In the lab, Au2CaSi2 (I4/mmm) shows a volume of 18.70 Å³/atom (diffraction). DFT (PBEsol) gives Au2CaSi2 (I4/mmm) a V/N of 18.5 Å³ per atom.

PBEsol+DMFT at 600 K with a U on the anions, paramagnetic, at long wavelengths predicts that FeVO4 (iron vanadate) (P-1) (double counting: following, bands: pbesol, kelvin: 600, wavelength: 633) has a long-wavelength refractive index from DMFT of 2.51.

When As2O5 (P212121) is measured, the formation enthalpy is -927.04 kJ/mol (298 K). HSE06 hybrid DFT gives As2O5 (arsenic pentoxide) (P21/c) a heat of formation of -1.06 eV atom⁻¹.

r2SCAN+U predicts that V3Nb6O11 (P-3m1) has a V/N of 12.4 Å³ per atom.

r2SCAN+rVV10 predicts that ZnHgCuAgI6 (C2) has a modulus of rigidity of 8 GPa and an elastic modulus of 21 GPa.

r2SCAN meta-GGA gives Ti4TaN4 (I4/m) a mass density of 7.44 g/cm³, a decomposition energy (negative if stable) of 41 meV atom⁻¹, an E_coh of 6.78 eV atom⁻¹ and a DOS at the Fermi level of 0.40 per eV per atom.

r2SCAN meta-GGA gives the (110) surface of B2 HfPt (Pm-3m) a WF of 3.93 eV.

HSE06 hybrid DFT predicts that LaCuZnSb2 (P3m1) has a V/N of 25.7 Å³ per atom.

r2SCAN+rVV10 predicts that GaIn4N5 (I-4) has a magnetic moment of 0.00 Bohr magnetons per atom.

As measured, Al2Si4O11 (P-1) has a volume of 13.02 Å³/atom (diffraction). r2SCAN+D4 predicts that dehydroxylated pyrophyllite (Al2Si4O11) has a V/N of 12.8 Å³ per atom.

DFT (PBEsol) gives Fe3Te (P4/nmm) a K0 of 47 GPa.

r2SCAN+rVV10 gives Mo3W3Cs2Te3Se3 (P-6) a V/N of 27.6 Å³ per atom.